First-principles data

Within PBEsol, VCoSi (F-43m) (+1.6% biaxial strain parallel to (001)) is found to have a lowest ω_opt(Γ) (< 0 if imaginary) of 290.6 1/cm, a Tr(κL)/3 at 300 K of 50.87 W/m-K, a κph(300 K) perpendicular to the c axis of 49.45 W/m-K, a phonon thermal conductivity along the c-axis at 300 K of 53.72 W/m-K and an average lattice thermal conductivity of the isotopically pure crystal at 300 K of 51.61 W/m-K.
Within GFN1-xTB (tight binding), tellurobismuthite (Bi₂Te₃) (-3% [11-20] uniaxial strain) (remark: without LO-TO splitting) is found to have a highest Γ-point phonon frequency of 179 1/cm. In experiments on unstrained Bi2Te3 (R-3m), the highest zone-centre phonon is 137.6 cm⁻¹ (4 K, Raman scattering).
Within PBEsol, Ga2S2Te (I41md) is found to have an incompressibility of 28 GPa.
TaAl4 (R-3m) was studied in EAM (force field) (remark: doubtful: it relaxed to a cell whose proportions differ from the given one's by over 8%), where its atomic volume equals 16.9 Å3/atom.
stannite Cu2CdGeSe4 (I-42m) was studied in LAK (remark: doubtful: it includes the strain energy of another functional's geometry), where its heat of formation equals -0.45 eV per atom.
Within PBEsol, VNi₂Zn (P4/mmm) is found to have a heat of formation of -0.25 eV per atom.
SnSi₂ (I-4m2) (at 6 GPa) was studied in PBEsol, where its atomic volume equals 22.7 Å3/atom.
Within PBEsol+DMFT, Mn2Fe2Ni (I4mm) (+1% uniaxial strain along [001]) is found to have a largest paramagnetic-state d-shell local moment at long times of 3.582 μ_B and a maximum equal-time d-shell moment of 3.727 μ_B.
Within PBEsol, BaPdSiGe2 (I4mm) is found to have a density of electronic states g(E) within roughly 0.2 eV on either side of the Fermi level of 0.379 states/eV per atom, a Voigt–Reuss–Hill shear modulus of 44.60 GPa, a modulus of elasticity (Hill average) of 113.7 GPa, a stiffness matrix element C11 of 135.8 GPa, a stiffness matrix element C12 of 55.09 GPa and a stiffness matrix element C13 of 60.72 GPa.
Within BEEF-vdW, SrPbCu₂Sb₂ (P-3m1) is found to have a heat of formation of -0.33 eV per atom.
In₂GaPSb₂ (P3m1) was studied in r2SCAN, where its unit cell dimension a equals 4.381 Å, its lattice parameter c equals 10.77 Å, its calculated density equals 5.320 g/cm^3 and its mean nearest-neighbour distance equals 2.619 Å.
Within r2SCAN, SnPbGe₃Si₃ (Pm) (+1.6% biaxial strain parallel to (001)) (remark: without LO-TO splitting) is found to have a highest Γ-point phonon frequency of 353 1/cm.
Within HSE06, Cs₂LiIrO₆ (Fm-3m) is found to have an atomic volume of 15.6 Å3/atom.
Within PBEsol, CaSiP₂ (I-42d) (remark: doubtful) is found to have a static relative permittivity of 21.0.
Sc₂P (P4/nmm) was studied in PBEsol, where its incompressibility equals 101 GPa.
InGaAl₂Sb₄ (I-4) was studied in HSE06, where its calculated Eg^dir equals 1.289 eV, its harmonic average of the effective mass of holes over crystal directions equals 0.144 m_0, its Voigt–Reuss–Hill shear modulus equals 30.66 GPa, its modulus of elasticity (Hill average) equals 76.93 GPa, its stiffness matrix element C11 equals 80.89 GPa and its stiffness matrix element C12 equals 37.78 GPa.